Calculated properties

Formula, Symmetry, Case, Functional, Calculated minimum vertical band gap [eV], lab value
GaN, -, "(10-10) slab, 13.8 Å film", r2SCAN meta-GGA, 2.026, "bulk GaN (wurtzite, P63mc): band gap = 3.4 eV (optical)"
Ga4AlAs5, Imm2, -, DFT (PBEsol), 0.659, "Al0.2Ga0.8As (alloy, F-43m): band gap = 1.76 eV (film, low temperature, -400 mV bias, photocurrent onset)"
3R-WS2, R3m, "sheet, 2 layers", GLLB-SC, 2.340, "bulk WS2 (3R, R3m): smallest direct gap = 2.06 eV (77 K, A exciton transition energy, exciton binding not added)"
zincblende CdS, F-43m, -, DFT (PBE), 1.167, band gap = 2.4 eV (sphalerite)
BaMgC2O6, R-3m, "(11-20) surface, 7.5 Å film", DFT (PBEsol), 3.821, -
Ga2Al3As4Sb, R3m, "(11-20) slab, 8.2 Å film", r2SCAN meta-GGA, 1.591, -
HfPtSSe3, Pm, "sheet, 1 layer", HSE06 hybrid DFT, 1.572, -
La2ScInO6, P21/c, "(010) slab, 5.9 Å film", WC, 2.961, -
AlAs, -, "(10-10) film, about 14 Å thick, with Sb for the outermost As", WC, 0.757, -
B1 YN, -, "(001) slab, 4.9 Å film", DFT-LDA, 0.512, "bulk YN (Fm-3m): smallest direct gap = 1.45 eV (powder, optical absorption edge)"
2H-GaP, -, "(11-20) slab, 7.7 Å film", DFT (PBEsol), 1.819, "GaP (P63mc): band gap = 2.19 eV (nanostructure, film, 10 K, photoluminescence excitation)"
cubic double perovskite Ba2YNbO6, -, -, HSE06@PBE, 4.910, "band gap = 3.8 eV (powder, diffuse reflectance)"